We ran GGA-PBEsol on a neutral vacant Sn site in chalcopyrite MgSnP2 (relative to the pure elements, supercell of 32 atoms) (remark: doubtful: it includes the strain energy of another functional's geometry) and found that its formation energy is 5.3 eV.
We ran DFT-LDA on TiGeSi (110) (space group No. 22) (film 8.5 angstroms in thickness) and found that its density of states within about 0.2 eV of the Fermi level is 0.581 states/eV per atom.
We ran DFT-LDA on the (001) surface of ScAlO3 (space group C2/m) (12.8 Å film) (remark: doubtful: it includes the strain energy of another functional's geometry) and found that its surface energy is 1.2 J/m2.
We ran GGA-PBEsol on CoPtCu5 (space group Cm) and found that its volume is 12 Å³/atom.
We ran PBE+D3(BJ) on a sheet of TaSnSe4 (space group P2/m) (2 layers) and found that its mean distance to the nearest neighbour is 2.611 Å, its height between the outermost atoms is 9.124 Å and its mean spacing of the layers is 5.951 Å.
We ran SevenNet-l3i5 (machine-learned potential) on a S-on-Se substitution in NaInSe2 (space group No. 166) (substitution level 1/14) and found that its substitution energy is -0.1 eV.
When InAlP2 (space group P3m1) is calculated with GGA-PBEsol, the calculated band gap is 1.4 eV. Experimentally, Al0.5In0.5P (alloy, F-43m) has a smallest direct gap of 2.69 eV (film, 5 K).
We ran r2SCAN+rVV10 on epsilon-FeSi (001) (space group No. 198) (film 15.6 angstroms in thickness) (remark: doubtful) and found that its surface energy is 3.0 J/m2.